Simulation summary

## CdZn3Se4 (space group Pm), on the lattice of MgZn3Se4
GW (G0W0@HSE06) results
theoretical smallest direct gap: 2.610 eV
measured: CdZn3Se4 (alloy, F-43m): band gap 2.46 eV (film, 15 K, photoluminescence)